monoclinic Cu2SiS3, Cr_Cu center (site 1 of 2), dopant: Cr, 25%; GGA-PBEsol; theoretical maximum bandgap in the neighbourhood of the Fermi energy: 0.228 eV; theoretical occupied-unoccupied gap: 0.228 eV; vs lab value: undoped Cu2SiS3 (Cc): band gap = 2.56 eV (powder)
tetragonal ZnAl3 (110) surface [No. 123], 10.0 Å thick; r²SCAN (remark: doubtful); density of states within about 0.2 eV of the Fermi energy: 0.320 states/eV per atom
monoclinic B3AlNAsP2 [No. 6]; SCAN (remark: doubtful: it includes the strain energy of another functional's geometry); enthalpy of mixing ΔH_mix from the Amm2 end members B3AlNP3 and B3AlNAs3: 23.34 meV/atom
cubic CaLaAuZn [No. 216]; r²SCAN; density of states within about 0.4 eV of the Fermi energy: 0.648 states/eV per atom
GdIr2 [Fd-3m], Hf substituting for Gd, 1 in 8; PET-OMat-S (machine-learned potential); ΔE_sub: 0.36 eV
cubic ZrSc3N4 [No. 221], V_Zr (q = 0) center, calculated in a cell of 32 atoms; r²SCAN; mean outward displacement of first-shell atoms from the defect site: 0.134 Å; maximum displacement of a host atom from its unrelaxed position: 0.134 Å
CaSc4Zn5 [P4/mmm], (101) surface, 6.6 Å film; HSE; theoretical band-gap energy: 0.00 eV
orthorhombic CaYZn4 [No. 71]; GGA-PBEsol; heat of formation: -0.33 eV per atom
trigonal Ag3Cu2 [No. 164]; GGA-PBEsol (remark: doubtful); a-axis length: 4.212 Å; length of lattice vector c: 5.210 Å; mean nearest-neighbour distance: 2.570 Å
triclinic Cu2ZrSSeTe [No. 2], Cu_S (q = 0) center, calculated in a cell of 24 atoms; r²SCAN; mean outward displacement of first-shell atoms from the defect site: -0.005 Å; maximum displacement of a host atom from its unrelaxed position: 0.124 Å
rhombohedral PdCu [No. 166], V_Cu (q = 0) center, calculated in a cell of 32 atoms; r²SCAN; mean outward displacement of first-shell atoms from the defect site: -0.006 Å; maximum displacement of a host atom from its unrelaxed position: 0.036 Å
TaCuZn2 [P4/mmm], (110) surface, 7.9 Å film; r²SCAN; density of states within about 0.2 eV of the Fermi energy: 0.402 states/eV per atom
rhombohedral Sc4IrNiCu2 [No. 166]; optB88-vdW; density of states within about 0.4 eV of the Fermi energy: 0.689 states/eV per atom
orthorhombic SrCuO2 [No. 63], W_Cu center, substituted fraction x = 1/8; mBEEF; density of states within about 0.4 eV of the Fermi energy: 0.192 states/eV per atom
monoclinic Mg3Cd3SeSTe4 [No. 8]; GGA-PBEsol; me*: 0.12 m₀
trigonal Hg3S2Se (11-20) surface [No. 156], 8.4 Å thick; LDA (remark: doubtful: the cells may differ in a second way, such as a distortion that only some of them made, so their differences needn't come from the stated change); ionization energy: 5.69 eV
rhombohedral Pt2Cu3Al2 [No. 160]; PET-OMAD-S (machine-learned potential) (remark: without LO-TO splitting); highest phonon wavenumber at q = 0 (without LO–TO splitting): 342 cm-1
orthorhombic Pd3Se (100) surface [No. 63], 7.7 Å thick; GGA-PBEsol; density of states within about 0.2 eV of the Fermi energy: 0.575 states/eV per atom
orthorhombic AgGaS2 (100) surface [No. 31], 7.8 Å thick; GGA-PBEsol; E_surf: 0.25 J m-2
ZrTi6Sn4 [R-3m], neutral Sn interstitial, 33-atom cell, from the pure elements; SG4 (remark: doubtful: it includes the strain energy of another functional's geometry); formation enthalpy: 2.66 eV
rhombohedral Li2TlSbBr6 [No. 148], I_Br center, substituted fraction x = 1/18; HSE; theoretical maximum bandgap in the neighbourhood of the Fermi energy: 3.096 eV; theoretical occupied-unoccupied gap: 3.096 eV
trigonal CsKZn2As2 (11-20) surface [No. 164], 6.3 Å thick; HSE; ionization energy: 4.02 eV
tetragonal CoNi6Cu [No. 123], Ag_Ni center (next to 4 Co and 8 Ni), substituted fraction x = 1/24; N12; density of states within about 0.4 eV of the Fermi energy: 1.334 states/eV per atom; spin polarisation near the Fermi level: -58.89 %; total magnetization of the cell: 17.75 Bohr magnetons; highest spin moment of any atom: 1.629 Bohr magnetons
cubic BaFeO3 [No. 221], Al_Fe center, substituted fraction x = 1/7; GGA-PBEsol; ΔE_sub: -3.30 eV